- cubic InN: GGA-PBE volume 16.4 Å³/atom; vs experimental value: InN (P63mc): volume 15.39 Å³/atom (diffraction)
- alumotantite (AlO4Ta), -0.8% (010) biaxial strain: MACE-MPA-0 (machine-learned potential) lowest optical phonon at the zone centre (negative if imaginary) 85.89 cm⁻¹
- KTaO3 (Pm-3m), -3% biaxial strain in the (001) plane, other dimensions held: GGA-PBEsol mean distance to the nearest neighbour 2.105 Å, shortest distance from K to its first shell of neighbours 2.733 Å, longest distance from K to its first shell of neighbours 2.776 Å
- IIn4SSe2 (No. 8), under 1 GPa: rev-vdW-DF2 longest distance from Se to its first shell of neighbours 2.692 Å, change in volume -4.452 %
- BiSbTe2 (No. 156): PBE0@PBE (remark: doubtful: the step to a band edge, which was taken from another method's bands, may not hold here) calculated smallest direct gap 0.447 eV
- BiSbSeTe2 (No. 8): PBE+D3(BJ) formation energy -0.21 eV/atom
- GaN4Sc2Y (No. 139): revPBE mean electron effective mass 0.33 m_e
- YSc2InN4 (P2/m), +3.6% biaxial strain in the (001) plane, other dimensions held: HSE06 calculated smallest direct gap 1.833 eV
- Cs4Sn3S3 (Fmm2): SCAN (remark: doubtful) density of states within about 0.2 eV of the Fermi level 0.305 states/eV per atom
- ordered Ge0.375Si0.625 (No. 8), biaxially strained by +3% in the (100) plane, cell otherwise fixed: GGA-PBEsol (remark: doubtful: the gap is so narrow that the bands may be crossed or inverted) calculated smallest direct gap 0.364 eV
- MnGaSe2Br (P2/m): r²SCAN (remark: not the ground state) density of states within about 0.2 eV of the Fermi level 0.036 states/eV per atom, spin polarisation near the Fermi level 19.18 %, largest spin moment on one atom 4.442 μB
- AgAlSc2 (No. 216): GGA-PBE resistivity times mean free path, ρλ (mean over directions) 21.94 10⁻¹⁶ Ω m²
- ordered VOCl0.5Br0.5, 2D sheet, isotropic in-plane strain of +1.6%: GGA-PBE mean distance to the nearest neighbour 2.134 Å, height between the outermost atoms 5.164 Å, shortest distance from V to its first shell of neighbours 1.968 Å, longest distance from V to its first shell of neighbours 2.386 Å
- Bi2Sb4Te9 (No. 164), biaxially strained by -4.5% in the (0001) plane, cell otherwise fixed: LDA calculated band gap 0.00 eV
- AuCuNi4Sn2 (No. 38): GGA-PBE density of states within about 0.2 eV of the Fermi level 0.582 states/eV per atom
- SnReTe4 (P2/m): PET-OMAD-S (machine-learned potential) (remark: doubtful: it relaxed to a cell whose proportions differ from the given one's by over 8%) bulk modulus 40 GPa